DFT results

- TiSn2SiO8 [P-1]: BLYP (remark: doubtful: it includes the strain energy of another functional's geometry) formation energy -2.09 eV per atom
- cubic Laves phase LaIr2: DFT-PBE volume 19.3 Å³ per atom [experiment: volume 18.92 Å³/atom (diffraction)]
- PbSnSbF [Amm2]: SCAN density of states within about 0.2 eV of the Fermi level 0.377 states/eV per atom, mean Fermi velocity 6.671 10⁵ m/s
- Nb8Ni2SnSi [P422]: DFT-PBEsol formation energy -0.20 eV per atom